DFT results

At the PBEsol level, ScMo2Al4 (I4/mmm) shows a volume of 16.3 Å³ per atom. At the PBEsol level, ScAlN2 (P-4m2) shows a volume of 12.3 Å³ per atom. According to LDA, ZrCu2Ge2 (Fmmm) has a volume of 14.9 Å³ per atom. According to r2SCAN, SrMgPtGe2 (I-4m2) (under biaxial strain of +2.25% in the (001) plane) has a volume of 21.1 Å³ per atom. According to LDA, CsK2H2F (Immm) has a volume of 22.4 Å³ per atom. According to PBEsol, WPd3 (I4/mmm) (under 10 GPa pressure) has a volume of 14.0 Å³ per atom. At the PET-OMat-S (machine-learned potential) level, Ru2AuGa4 (I4/mmm) shows a volume of 16.4 Å³ per atom. According to SCAN, aluminum arsenide (under 1.5 GPa pressure) has a volume of 22.4 Å³ per atom. As measured, AlAs (F-43m) at ambient pressure has a volume of 22.67 Å³/atom (diffraction). According to HSE06, CdHgZn2Se4 (Cm) has a volume of 26.1 Å³ per atom. According to r2SCAN, LuAlO3 (Imma) has a volume of 9.9 Å³ per atom. According to r2SCAN+D3(BJ), AgAlS2 (P3m1) has a volume of 18.0 Å³ per atom. In experiments on it, the volume is 18.14 Å³/atom (diffraction). At the HSE06 level, YHf2N3 (I4/mmm) shows a volume of 12.4 Å³ per atom. At the vdW-DF-C09 level, In2BiSbO8 (Immm) shows a volume of 13.4 Å³ per atom. According to r2SCAN, Mg2NbN3 (C2/c) has a volume of 12.3 Å³ per atom. According to r2SCAN, Mg2WPt3 (P4/mmm) has a volume of 15.4 Å³ per atom. According to r2SCAN, AgCuSi (P-6m2) has a volume of 14.7 Å³ per atom.